DFT results

Ba4CaTi5O15 (space group P4/mmm) / DFT (r2SCAN) / energy separation between the two highest valence bands: 0.00 eV
triclinic MnPO4 (space group P-1) / r2SCAN+U / mh at 23° to the (100) plane normal: 2.8 mₑ / effective mass of holes in a direction inclined at 17° to [1−11]: 4.3 mₑ / effective mass of holes in a direction inclined at 20° to [111]: 9.0 mₑ
K2Cd2Si2O7 (space group P-31m) / DFT (r2SCAN) / mean Bader atomic volume of potassium: 17.0 Å³ / mean Bader atomic volume of cadmium: 13.7 Å³ / mean Bader atomic volume of silicon: 2.9 Å³ / mean Bader atomic volume of oxygen: 14.6 Å³
monoclinic Sr2Si2Se5 (space group P2_1/c) / r2SCAN+rVV10 shifted to the HSE06 gap / refractive index in the long-wavelength limit: 2.48 / optical permittivity ε_opt: 6.13 / RI at 589 nm: 2.64 / long-wavelength refractive-index anisotropy: 0.085 / birefringence value (Δn) at λ = 589 nm: 0.088 / Abbe coefficient: 12
C10H24BrN2NaO5 (space group C2) / r2SCAN+rVV10 / per-atom electron population of the occupied C(2p) states: 2.8 / DOS-weighted average of E − E_VBM over occupied C 2p states: -5.18 eV / per-atom electron population of the occupied O(2p) states: 4.8 / DOS-weighted average of E − E_VBM over occupied O 2p states: -2.62 eV / per-atom electron population of the occupied N(2p) states: 2.4 / DOS-weighted average of E − E_VBM over occupied N 2p states: -6.03 eV
tetragonal Pd7AgGa2 (space group I4/mmm) / DFT (r2SCAN) / theoretical band gap Eg: 0.00 eV
tetragonal BaSm2FeS5 (space group I4/mcm) / DFT (r2SCAN) / maximum atomic-sphere spin moment excluding 4f moments: 3.22 μB
monoclinic BiFeO3 (space group Pm) / r2SCAN+U / largest sphere-integrated spin magnetic moment: 3.76 μB; vs measured: BiFeO3 (R3c): ordered moment 3.9 μB (for Fe, give or take 0.2, including the spin that spreads onto neighbouring oxygen, at 5 K, by inelastic neutron scattering, on a single crystal)